First-principles data

Calculations on the (010) CoNiGeSi surface [Pmn21, No. 31] (10.6 Å film) with PBE yield an electron work function of 4.70 eV.
With PBEsol+D3, we obtain for a neutral vacancy on the O sublattice (V_O) in LiBO2 [I-42d, No. 122] (32-atom cell, from the pure elements) (remark: doubtful: it includes the strain energy of another functional's geometry) an E_form of 7.18 eV.
Calculations on the (100) NiCu5 surface [C2/m, No. 12] (18.4 Å film) with PBEsol yield an average nearest-neighbor distance ⟨d_NN⟩ of 2.484 angstrom, a separation of the film's two opposite outermost atomic planes of 16.29 angstrom and a minimum atomic pair distance r_min of 2.468 angstrom.
With PBEsol, we obtain for Ge at the Si position (Ge_Si) (site 2 of 4) in Ti3IrSi4 [Pm, No. 6] (25% Ge) an a of 4.959 angstrom, a b-axis length of 3.787 angstrom, a c lattice constant of 6.177 angstrom, an average bond length at the dopant site (9 nearest neighbors) of 2.600 angstrom and a volume change per atom of 2.463 %.
With PBEsol, we obtain for Ga at the Si position (Ga_Si) (site 4 of 6) in SnSi6C7 [R3m, No. 160] (16.7% Ga) an a of 3.156 angstrom, a c lattice constant of 55.37 angstrom, an average bond length at the dopant site (4 nearest neighbors) of 2.014 angstrom and a volume change per atom of 2.436 %.
With PBE, we obtain for PbCdSnTeSe2 [Cm, No. 8] (remark: doubtful: it includes the strain energy of another functional's geometry) a formation energy referenced to the Cm phases of PbCdSnTe3 and PbCdSnSe3 of 9.282 meV atom⁻¹.
In experiments on FeTe (P4/nmm), the ordered moment is 2 μB (for Fe, approximate value, slight excess Fe, neutron diffraction). Calculations on tetragonal FeTe [P4/nmm] with LDA yield an electronic density of states near the Fermi level (within about 0.2 eV) of 0.784 states/eV per atom, a mean Fermi velocity ⟨v_F⟩ of 2.983 10⁵ m/s, a spin polarization near the Fermi level of 1.05 % and a maximum atom-resolved spin moment of 2.064 μ_B.
With GFN1-xTB (tight binding), we obtain for ordered In0.125Ga0.125Al0.75As [Imm2, No. 44] an atomic volume of 22.0 Å³/atom.
Experimentally, LiNbO3 (R3c) has a volume of 10.62 Å³/atom (293 K, diffraction). Calculations on trigonal LiNbO3 with PET-OMAD-S (machine-learned potential) yield an atomic volume of 10.5 Å³/atom.
Calculations on Fe2Co3Ag3 [P4mm, No. 99] with EAM (force field) yield a c44 of 80.75 GPa.
Experiment gives GaAs (F-43m) a surface energy of 0.76 J/m² (single crystal, (110) face, double cantilever beam). With Tersoff (force field), we obtain for the (110) surface of SC16 GaAs [Pa-3] (7.3 Å film) (remark: doubtful: the cells may differ in a second way, such as a distortion that only some of them made, so their differences needn't come from the stated change) a surface formation energy of 0.80 J/m².
Calculations on a (110) film of Cd2As2O7 (about 11 Å thick, with Se for the outermost O) with r2SCAN yield an E_vac − E_CBM of 4.57 eV.
Calculations on the (010) TiTaSi4 surface [Amm2, No. 38] (7.1 Å film) with PBE yield an electronic density of states near the Fermi level (within about 0.2 eV) of 0.465 states/eV per atom.
With PBE, we obtain for F substituting for O (next to 3 Mg and 1 Zn) in MgZnO2 [R3m] (under +3% of biaxial strain in the (0001) plane ({111} on the underlying cubic axes), 25% F) an a of 3.369 angstrom, a c lattice constant of 17.01 angstrom, an average bond length at the dopant site (4 nearest neighbors) of 2.243 angstrom and a volume change per atom of 9.092 %.
Calculations on Cd at the Bi position (Cd_Bi) in a sheet of BiSbTe3 (1 in 4) with PBE yield an a of 4.324 angstrom, a b-axis length of 7.562 angstrom, a separation of the outermost nuclei along the surface normal of 7.535 angstrom, an average bond length at the dopant site (6 nearest neighbors) of 3.129 angstrom and a change in the in-plane area per atom of -1.145 %.
In experiments on GeSe (Pnma), the band gap is 1.26 eV (nanostructure, 4 layers, diffuse reflectance). With LDA, we obtain for a nanosheet of alpha-GeSe [Pnma, No. 62] (1 layer) a calculated E_gap of 1.06 eV.
With rev-vdW-DF2, we obtain for ordered Si0.75Ge0.25 [P3m1, No. 156] an atomic volume of 21.1 Å³/atom.
Calculations on In substituting for Ag in B11 TiAg [P4/nmm] (12.5% In) with r2SCAN yield an electronic density of states near the Fermi level (within about 0.4 eV) of 0.543 states/eV per atom.
Calculations on AgSbSe2 [P4/mmm] with r2SCAN yield an electronic density of states near the Fermi level (within about 0.4 eV) of 0.349 states/eV per atom.
With PBE, we obtain for the (11-20) ordered Sc0.5In0.5N surface [P3m1, No. 156] (3.6 Å film) a VBM depth below vacuum of 4.50 eV.
With PBE, we obtain for the (010) NbWMo surface [Fmm2, No. 42] (11.4 Å film) a surface formation energy of 2.78 J/m².
Calculations on the (10-10) MgZn5O6 surface [P31m, No. 157] (14.6 Å film) with PBE+D3 yield an E_vac − E_CBM of 4.87 eV.
Calculations on a nanosheet of Na2ReI4Br2 with PBEsol yield a magnetic moment per atom of 0.33 μB/atom.
With PBE, we obtain for a neutral Al vacancy (5-fold site) in BaAl4 [Immm] (under -3% of biaxial strain in the (100) plane, 25-atom cell, Ba-rich) an E_form of 0.82 eV.